compound; symmetry; system; method; remark; result; measured
Nb3MnFe2; P4/mmm; -; PBEsol; -; "spin polarisation near the Fermi level 49.40 %; shear modulus (Hill average) 71.06 GPa; Young's modulus (Hill average) 192.9 GPa; elastic constant C11 356.4 GPa; elastic constant C12 155.3 GPa; elastic constant C13 168.3 GPa"; -
tetragonal Br4 Cs2 I2 V1; I4/mmm, #139; -; r2SCAN-L; -; "spin polarisation near the Fermi level 90.75 %; largest spin moment on one atom 1.184 μB"; -
tetragonal Al4 Ce1 Ge2 Ir1; P4/mmm, #123; -; r2SCAN; -; "spin polarisation near the Fermi level 64.52 %; largest spin moment on one atom 1.027 μB"; -
trigonal Ba1 Bi1 Ni1 O6; P312, #149; on the lattice of BaPtBiO6; PBEsol; -; "spin polarisation near the Fermi level -81.79 %; largest spin moment on one atom 0.237 μB"; -
tetragonal Au2 Ge2 Np1; I4/mmm, #139; -; PBEsol; not the ground state; "spin polarisation near the Fermi level 85.52 %; largest spin moment on one atom 3.812 μB"; -
orthorhombic Mo1 Nb1 O8 Ti2; C222, #21; -3% biaxial strain in the (001) plane; PBEsol; -; "spin polarisation near the Fermi level 28.63 %; largest spin moment on one atom 1.426 μB; energy relative to the unstrained cell 10.24 meV/atom; mean in-plane stress, positive in tension -4.228 GPa"; -
monoclinic Fe1 S5 Te1 V2; Cm, #8; -; rVV10; doubtful; spin polarisation near the Fermi level -49.27 %; -
tetragonal Mn8 Zn1; I4/mmm, #139; -; PBEsol; -; spin polarisation near the Fermi level 40.81 %; -
infinite-layer CaFeO2; P4/mmm, #123; at 4 GPa; OFR2; -; "spin polarisation near the Fermi level -63.72 %; largest spin moment on one atom 2.907 μB"; -
tetragonal Al4 Ce1 Ir1 Si2; P4/mmm, #123; -; mBEEF; -; "spin polarisation near the Fermi level 54.74 %; largest spin moment on one atom 0.934 μB"; ordered moment 1.41 μB (for Ce, at 3.2 K, by neutron diffraction, on a powder)
monoclinic In3 O6 Sn2 Ti1; C2/m, #12; C2/m order with 67% unlike pairs; PBEsol; doubtful; spin polarisation near the Fermi level -1.38 %; -
rhombohedral Co1 F6 Ga1; R-3, #148; -; LDA+U; -; "spin polarisation near the Fermi level -100 %; largest spin moment on one atom 3.211 μB"; -
Zn3CuO4; P-43m; -; r2SCAN; -; "spin polarisation near the Fermi level -99.70 %; largest spin moment on one atom 0.584 μB"; -
In2PbFeCl6; R-3; -0.8% uniaxial strain along [11-20]; PBEsol; -; "spin polarisation near the Fermi level -100 %; largest spin moment on one atom 3.413 μB"; -
CoIr5Si3; I-4m2; -; PBEsol; doubtful; "spin polarisation near the Fermi level -13.91 %; largest spin moment on one atom 0.362 μB"; -
orthorhombic Al2 Co1 Fe5; Pbam, #55; on the lattice of Fe5CoGa2; PBEsol; -; "spin polarisation near the Fermi level -45.25 %; largest spin moment on one atom 2.368 μB"; -
cubic Cl6 Cs2 Na1 Ti1; Fm-3m, #225; at 6 GPa; LDA; -; "spin polarisation near the Fermi level 100 %; largest spin moment on one atom 1.019 μB"; -
Ti2MnAu9; P4/mmm; -; PBEsol; -; "spin polarisation near the Fermi level 12.79 %; largest spin moment on one atom 4.245 μB"; -
tetragonal Co2 Cu2 Ti3; I4/mmm, #139; at 3 GPa; r2SCAN; -; "spin polarisation near the Fermi level -26.06 %; largest spin moment on one atom 1.329 μB"; -
tetragonal Co1 Cu4 Ni5; P4/mmm, #123; -2.4% uniaxial strain along [100]; MS1; doubtful; spin polarisation near the Fermi level -49.06 %; -
tetragonal Ca1 Ni1 O2; P4/mmm, #123; at 12 GPa; r2SCAN-L; doubtful; spin polarisation near the Fermi level -41.25 %; -
tetragonal Co3 Mn5 Ni1 Pt1; P4mm, #99; -; PBEsol; -; "spin polarisation near the Fermi level 58.34 %; largest spin moment on one atom 3.317 μB"; -
NiF3; Pm-3m; -; SOGGA; doubtful; "spin polarisation near the Fermi level -69.29 %; largest spin moment on one atom 0.405 μB"; -
monoclinic B8 Co3 Mn5; Cm, #8; -; PBEsol; -; "spin polarisation near the Fermi level -17.38 %; largest spin moment on one atom 1.802 μB"; -
hexagonal Al3 B1 Co6 Y2; P-6m2, #187; -3% uniaxial strain along [0001]; HSE06; doubtful; "spin polarisation near the Fermi level 52.16 %; energy relative to the unstrained cell 6.145 meV/atom; uniaxial stress, positive in tension -3.905 GPa"; -
CrPt9Ag2; P4/mmm; -; PBEsol; -; spin polarisation near the Fermi level 17.43 %; -
tetragonal Ba2 Ru1 S6 Sr1; I4/m, #87; -; BEEF-vdW; -; "spin polarisation near the Fermi level -10.63 %; largest spin moment on one atom 0.106 μB"; -
rhombohedral Cr1 N4 Nb3; R-3m, #166; on the lattice of Hf3CrN4; SCAN+rVV10; -; spin polarisation near the Fermi level 3.99 %; -
hexagonal Bi2 Mn6 Ni1; P-62m, #189; -; HSE06; doubtful; spin polarisation near the Fermi level 20.31 %; -
tetragonal Fe1 Ga5 U1; P4/mmm, #123; +2% uniaxial strain along [110]; PBEsol; -; "spin polarisation near the Fermi level 4.76 %; uniaxial stress, positive in tension 2.895 GPa"; -
hexagonal Ag1 Pb1 Sm1; P6_3mc, #186; +2.25% shear strain between [1-100] and [0001]; PBEsol; -; "spin polarisation near the Fermi level 84.91 %; largest spin moment on one atom 5.625 μB; shear stress 0.708 GPa"; -
rhombohedral Ag3 Al3 Co1; R3m, #160; -; PBEsol; doubtful; spin polarisation near the Fermi level -32.65 %; -